[PBE] wurtzite GaAs in P63mc, hexagonal: calculated lowest direct band-gap energy E_dir = 0.146 eV [observed: GaAs (zincblende, F-43m): band gap 1.42 eV (300 K, spectroscopic ellipsometry)]
[r2SCAN+D3(BJ)] Cd2AsI in P3m1, trigonal, 2D sheet, 3 layers (remark: doubtful): workfunction = 3.84 eV
[PBEsol] Na3CsO2 (100) in C2/m, monoclinic, 20.1 Å film: surface energy per unit area = 0.24 J/m^2
[LDA] BAs in P63/mmc, hexagonal, 2D sheet, 1 layer: conduction band minimum below the vacuum level = 4.29 eV
[HSE03] VSe2 in P-3m1, trigonal, 2D sheet, 4 layers (remark: not the ground state): magnetic moment = 0.38 μ_B/atom
[optB88-vdW] W2NbTaS8 in P1, triclinic: ΔH_mix relative to TaWS4 (Cm) and NbWS4 (Cm) = -0.311 meV per atom
[PBEsol] Be4TeO7 in F-43m, Cl substituting for O (4-fold site), 1 in 28: calculated widest band gap in the vicinity of the Fermi level = 2.036 eV, calculated HOMO-LUMO energy gap ΔEHL = 0.000 eV
[PET-OMat-S+D3(BJ) (machine-learned potential)] Ga4Te2SeS in P3m1, trigonal, neutral Se_Te center (site 3 of 4), 48-atom cell, from the pure elements: formation enthalpy = -0.65 eV
[PBEsol] NiAl2 in P-3m1, trigonal, neutral H_i center, 27-atom cell: electronic density of states near the Fermi level (within about 0.4 eV) = 0.410 states/eV per atom
[rVV10] SnPbSe2Te in R3m, rhombohedral, I_Te center, 1 in 7: ΔE_sub = -1.14 eV
[SevenNet-l3i5 (machine-learned potential)] InBiO3 in R32, rhombohedral, neutral H_i center, 30-atom cell, from the pure elements: formation enthalpy = 0.28 eV
[PBEsol] MoO2, (100) film, about 9 Å thick, with Se for the outermost O: avg. NN distance rNN = 2.020 Å, thickness excluding van der Waals radii = 10.30 Å, distance from a substituted site to the nearest host atom in the film = 2.434 Å